Simulation summary

carborundum (space group Pmm2)
functional: r2SCAN
cell volume per atom: 11 Å^3/atom
measured: SiC (R3m): volume 10.33 Å³/atom (diffraction)

MgZn$_{2}$S$_{2}$Se (space group P3m1), at p = 2 GPa
functional: PBE
cell volume per atom: 22 Å^3/atom

NbW$_{3}$Se$_{5}$Te$_{3}$ (space group Cm)
functional: PBE+D3(BJ)
cell volume per atom: 22 Å^3/atom

CdHg$_{4}$S$_{5}$ (space group R3m)
functional: BLYP
cell volume per atom: 29 Å^3/atom